According to DFT-PBEsol, calcium difluoride in P42/mnm has a theoretical density of 2.755 g/cm³, an average distance from each atom to its closest neighbor of 2.242 angstrom, a unit-cell parameter a of 5.155 angstrom, a c-axis lattice parameter of 3.541 angstrom and a minimum nearest-neighbour distance for Ca of 2.242 angstrom. As measured, CaF2 (fluorite, Fm-3m) has a density of 3.2 g/cm³. At the GW (G₀W₀@PBE) level, rock-salt lead monotelluride in Fm-3m (+1% uniaxial deformation along [001]) shows a calculated band gap of 1.16 eV. In the lab, unstrained PbTe (Fm-3m) shows a band gap of 0.31 eV (direct). According to DFT-r2SCAN, Ag2CuSn in P3m1 (at 10 GPa) has a cell volume per atom of 16.5 Å³/atom. According to PET-MAD-S 1.6 (machine-learned potential), Cl8S2Sb2Zn3 in C2/m (remark: without LO-TO splitting) has a highest Γ-point phonon frequency of 400 cm-1. At the DFT-PBE level, NbSi6Ta2 in C222 shows a mean density of states in a window of roughly ±0.2 eV centred on E_F of 0.341 states/eV per atom. At the MACE-MPA-0 (machine-learned potential) level, CaFe2Se4 in Fd-3m (remark: not the ground state) shows a cell volume per atom of 22.2 Å³/atom. At the DFT (LDA) level, B2FeNi in Imma shows a magnetic moment per atom of 0.17 Bohr magnetons per atom. According to DFT-PBE, Cu2GaO4Sc in P-3m1 (remark: doubtful) has a harmonic mean of the directional hole effective masses of 1.154 mₑ. At the DFT-PBEsol level, PRe3 in I-42m shows a cell volume per atom of 13.8 Å³/atom. According to GW (G₀W₀@PBE), titanium(IV) oxide in Fm-3m (with the lattice vectors of HfO2) has a calculated lowest direct bandgap of 2.343 eV. In experiments on unstrained TiO2 (anatase, I41/amd), the smallest direct gap is 3.98 eV (experiment quoted from earlier work). At the DFT-PBEsol level, lead zirconate titanate 50/50 in I4/m (biaxially strained by -1.6% in the (001) plane) shows a cell volume per atom of 12.7 Å³/atom. At the DFT-PBEsol level, PbFCl-type BaFI (uniaxial [100] strain of +1.6%, laterally clamped) shows a low-frequency dielectric constant of 10.3. Experimentally, unstrained BaFI (P4/nmm) has a static permittivity of 8.8. According to DFT-PBE, BCr3W3 in Fd-3m has a magnetic moment per atom of 0.00 Bohr magnetons per atom. According to MACE-MPA-0+D3(BJ) (machine-learned potential), In6SSe2Te3 in Cm (+2.25% shear, axes [010] and [001]) has an E_strain of 0.350 meV per atom and a shear stress τ of 0.157 GPa. At the DFT-r2SCAN level, Al2Si2Sr in P-3m1 (biaxially strained by +3% in the (0001) plane) shows a calculated band gap of 0.00 eV. At the PBE0@PBE level, tetragonal perovskite strontium hafnium oxide shows a calculated lowest direct bandgap of 6.717 eV. As measured, SrHfO3 (Pnma) has a band gap of 6.1 eV (film, spectroscopic ellipsometry). At the HSE06@PBE level, BaPbSn2O6 in P4/mmm (at 10 GPa) shows a calculated band gap of 3.52 eV. According to rev-vdW-DF2, MoSe2Te2V in P3m1 (biaxially strained by +0.5% in the (0001) plane) has a magnetic moment per atom of 0.13 Bohr magnetons per atom. At the WC level, AlIn3Sb4 in P-43m shows a heat of formation of -0.09 eV atom⁻¹. At the rev-vdW-DF2 level, Bi3N8V3 in Pm (remark: doubtful: it includes the strain energy of another functional's geometry) shows a heat of formation of -0.12 eV atom⁻¹. According to PBE+D3(BJ), NbS2Te2W in P3m1 (+1.6% uniaxial deformation along [1-100]) has a cell volume per atom of 21.5 Å³/atom. At the MACE-MPA-0 (machine-learned potential) level, ordered SnS0.75Se0.25 in Cmmm (biaxially strained by +0.75% in the (001) plane) shows a cell volume per atom of 26.0 Å³/atom. At the DFT (LDA) level, ordered Sn0.25Ge0.75S in Pm (remark: doubtful) shows a CBM effective mass of 0.24 mₑ. At the DFT-PBEsol level, CaPbO3 in I4/mcm shows a lowest zone-center optical phonon frequency (negative if imaginary) of -200.7 cm-1.